triclinic rubrene (C42H28): theory against experiment

Volume: calculated: r2SCAN+rVV10 9.327 Å³/atom; HSE06+D3 9.596 Å³/atom | experiment: 9.95 Å³/atom (123 K, diffraction); 9.76 Å³/atom (173 K, diffraction)
Band gap: calculated: SOGGA 1.32 eV; r2SCANh 1.91 eV; r2SCAN+rVV10 1.34 eV; DFT (LDA) 1.33 eV; PBEsol+D3(BJ) 1.32 eV; HSE06+D3 1.93 eV | experiment: 2.9 eV (lower end of the quoted range of measured gaps); 3.4 eV (upper end of the quoted range of measured gaps); 2.38 eV (optical gap, 20 K, transmission EELS)